DFT results

- RbTiCl3 (space group P-6m2): PBE theoretical least direct gap 0.35 eV
- NaMn₂As₂ (space group P4mm, no. 99): r2SCAN energy of formation -0.5 eV per atom
- LiNpO₄ (space group Cmmm, no. 65): r2SCAN theoretical band gap 1.2 eV
- TiNbS₂ (space group P2₁/m, no. 11): r2SCAN net moment 0.0 μB per atom
- Mo₃Co₃Ge₂P (space group P-62m, no. 189): PBE theoretical band gap 0.0 eV
- VOsP (space group Pnma, no. 62): r2SCAN largest atomic moment 1.65 μB, magnetisation 0.00 T, size of the spin polarisation at Fermi level 0.0 %, lead of parallel spins over the best other order -88 meV per magnetic atom
- Tl₂PS₃ (space group P-1, no. 2), spin polarization neglected: r2SCAN+rVV10 energy of formation -0.5 eV per atom
- Tl3PS4 (space group R3m): r2SCAN energy of formation -0.5 eV per atom
- Co(OH)₃ (space group P1, no. 1): r2SCAN+U+rVV10 density 3.66 g/cm³, energy above competing phases 19 meV/atom [experiment: Co(OH)3 (phase not stated): density 4.46 g/cm³]
- Li₄BeN₂ (space group R-3m, no. 166): r2SCAN energy of formation -0.7 eV per atom
- LiOsO3 (space group R-3): r2SCAN volume 11 Å³ per atom
- Cr₃MoO₈ (space group Immm, no. 71): the learned potential PET-OMATPES, at its own relaxed structure and not DFT's volume in a learned potential, at its own relaxed structure 10.04 Å³ per atom, formation energy in a learned potential, at its own relaxed structures -2.272 eV per atom, energy above rivals in a learned potential, at its own relaxed structures 14 meV per atom
- LiAgS (space group Fddd): r2SCAN net moment 0.0 μB per atom
- Na₂CaH₄ (space group Cmmm, no. 65), gap: G0W0, wavelength: 589, thickness: 500: r2SCAN theoretical Kane energy of the transition across the least direct gap 0.04 eV
- CaBi₂Te₄ (space group R-3m, no. 166): rev-vdW-DF2 net moment 0.0 μB per atom
- RhSb (space group Pnma, no. 62): r2SCAN volume 19 Å³ per atom [experiment: volume 18.23 Å³/atom (diffraction)]